Computed values

We ran SevenNet-l3i5 (machine-learned potential) on TaNaAs2 (R-3m, No. 166) and found that its bulk modulus K is 43 GPa. When PtK2Br4 (P4/mmm, No. 123) is calculated with PET-OMAD-S (machine-learned potential), the bulk modulus K is 12 GPa. When WTiN (I4_1md, No. 109) is calculated with PET-OMat-S (machine-learned potential), the bulk modulus K is 230 GPa. We ran PET-OMAD-S (machine-learned potential) on monoclinic HfO2 (P2_1/c, No. 14) and found that its bulk modulus K is 190 GPa. Measurements on it find a bulk modulus of 195 GPa (X-ray diffraction under pressure).